- Be₁₇Hf₂ (space group R-3m): r²SCAN volume 9 Å3/atom
- TiCuS₂ (space group R3m): r2SCANh volume 17 Å3/atom
- SbAsS₃ (space group P2₁/c): r2SCAN+rVV10 volume 25 Å3/atom
- Ir₃RuKAs₄ (space group Pma2): r²SCAN volume 25 Å3/atom
- TiHf₇ScN₁₁ (space group Cm): r²SCAN volume 12 Å3/atom
- defect chalcopyrite In₂CdTe₄ (space group I-4): r2SCAN+rVV10 volume 35 Å3/atom [expt.: volume = 34.10 Å³/atom (diffraction)]
- ThMn12-type Fe₁₁TiDy (space group Imm2): r²SCAN volume 13 Å3/atom
- FeTbSi₂ (space group P2₁/m): r²SCAN volume 16 Å3/atom